First-principles data

compound & space group & system & theory & mean atomic volume [Å3/atom] & observed \\
\hline
Si5C2Sn3 & Cm & at 10 GPa & DFT-r2SCAN & 17 & - \\
C$_{2}$N$_{2}$S$_{2}$Se & Pnma & +1.2% biaxial strain in the (001) plane & r2SCAN+D3(BJ) & 19 & unstrained C2N2S2Se (Pnma): volume 20.39 Å³/atom (diffraction) \\
SrZnGe$_{2}$O$_{6}$ & R$\bar{3}$ & - & DFT-HSE06 & 13 & - \\
tungsten bronze K$_{2}$LaNb$_{5}$O$_{15}$ & - & - & BEEF-vdW & 14 & - \\